a FeTeSe(100) slab in Pmn2₁, orthorhombic (5.6 Å slab) was studied in PBE (remark: doubtful), where its E_surf equals 1.0 J/m^2. SrCoO₂ in P3₁21, trigonal was studied in rigid-ion Morse (force field), where its V/N equals 16 Å^3/atom. Within r2SCAN, the neutral V_Hf defect (site 1 of 3) in Hf₂TaNbC₄ in C2/m, monoclinic (calculated in a cell of 32 atoms) is found to have a density of electronic states g(E) within roughly 0.4 eV on either side of the Fermi level of 0.212 states/eV per atom. Within PBEsol, GeSi4C in P3m1 is found to have an a-axis length of 3.606 angstrom, a c lattice constant of 9.122 angstrom, a ρ_calc of 3.184 g/cm3, an average nearest-neighbour interatomic distance of 2.173 angstrom and a minimum distance between any two atoms of 2.019 angstrom. The neutral V_Te defect (site 4 of 5) in SnGeSb₂Te₅ in Cm, monoclinic (36-atom supercell, elemental reference states) was studied in PBE (remark: doubtful: it includes the strain energy of another functional's geometry), where its E_form equals 1.2 eV. a Mg₆SeTe₅(101̄0) slab in P3̄m1, trigonal (10.7 Å slab) was studied in PBEsol, where its average nearest-neighbour interatomic distance equals 2.720 angstrom, its distance between the top and bottom atomic planes of the slab equals 11.86 angstrom and its minimum distance between any two atoms equals 2.483 angstrom. Within PBE, a ZrFePdSi₂(100) slab in I4̄m2, tetragonal (7.7 Å slab) (remark: doubtful) is found to have a density of electronic states g(E) within roughly 0.2 eV on either side of the Fermi level of 0.867 states/eV per atom. Within LDA, Sn₂Mo₂S₇Se in P3m1, trigonal is found to have a density of electronic states g(E) within roughly 0.4 eV on either side of the Fermi level of 0.206 states/eV per atom. Within PBE, a RuNiSi₄(101) slab in P4/mmm, tetragonal (6.4 Å slab) is found to have an E_surf of 1.1 J/m^2. Within PBE, the Sn_In defect in CuPt-ordered InGaSb₂ (1 out of 7) (remark: doubtful) is found to have a ΔE_sub of 0.2 eV. Ge₃SnSi₂N₈ in P1, triclinic was studied in PBE, where its average electron effective mass equals 0.25 m0. Within optB88-vdW, an YTi₂Ga₄(101) slab in I4/mmm, tetragonal (4.2 Å slab) (remark: doubtful: it includes the strain energy of another functional's geometry) is found to have an E_surf of 1.5 J/m^2. A (001) film of CsI (about 12 Å thick, with Rb for the outermost Cs) was studied in HSE06@PBE, where its calculated minimum direct band gap equals 4.633 eV. The As_Sn defect (site 2 of 4) in AgAuNi₄Sn₄ in Pm, monoclinic (25% As-doped) was studied in LDA, where its density of electronic states g(E) within roughly 0.4 eV on either side of the Fermi level equals 0.397 states/eV per atom. A thin (101̄0)-oriented layer of Ta₂NbP₃ (~10 Å thick ({11-20} of the parent hexagonal lattice), outermost Ta replaced by W) was studied in r2SCAN+rVV10, where its density of electronic states g(E) within roughly 0.2 eV on either side of the Fermi level equals 0.610 states/eV per atom. CsMnSb in P4/nmm, tetragonal was studied in HSE06, where its calculated largest E_g near the Fermi energy equals 1.429 eV, its calculated E_LUMO − E_HOMO equals 1.429 eV and its largest on-site spin moment equals 4.323 μ_B. Measurements on it find an ordered moment of 4.31 μB (for Mn, at 10 K, by neutron diffraction).